[DFT-PBEsol] CeIrAl4Ga2 (P4/mmm), under 1.5 GPa pressure: V/N = 17.8 Å^3/atom
[DFT-PBEsol] VCrNi12In2 (I4/mmm): V/N = 11.5 Å^3/atom
[DFT-PBEsol] Ba4Sn3Ge9 (Cm), +0.8% uniaxial strain along [001]: V/N = 25.3 Å^3/atom
[PET-MAD-S 1.6 (machine-learned potential)] SrAuZnAs2 (I-4m2): V/N = 21.6 Å^3/atom
[DFT-PBEsol] CrCo5 (P-62m) (remark: doubtful): V/N = 10.2 Å^3/atom
[DFT-PBEsol] BaBe2ZnB2O6F2 (P-3), under 8 GPa pressure: V/N = 9.3 Å^3/atom
[PET-OMat-S (machine-learned potential)] BaMg2Pd (Cmcm): V/N = 27.8 Å^3/atom
[DFT-PBEsol] HgSnSTe (R3m): V/N = 25.3 Å^3/atom
[GAM] Ta5Mn4Ni (P4/mmm), +2% biaxial strain in the (001) plane: V/N = 14.6 Å^3/atom
[MACE-MPA-0 (machine-learned potential)] Y2ScNi9 (R-3m): V/N = 14.2 Å^3/atom
[r2SCAN+D3(BJ)] Mo2ReS4Se2 (Cm): V/N = 18.8 Å^3/atom
[DFT-PBEsol] δ3-molybdenum mononitride: V/N = 9.8 Å^3/atom [measured: volume 10.01 Å³/atom (diffraction)]
[HSE03] Ag3Cd (Pm-3m): V/N = 18.5 Å^3/atom
[DFT-PBEsol] WAl8 (I4/mmm), -1% biaxial strain parallel to (001): V/N = 15.5 Å^3/atom
[SevenNet-0+D3(BJ) (machine-learned potential)] Li5HCl4 (I4/mmm), uniaxial strain ∥ [110]: +1%: V/N = 14.9 Å^3/atom
[PBEsol+D3(BJ)] MgCdSe2 (P3m1): V/N = 26.2 Å^3/atom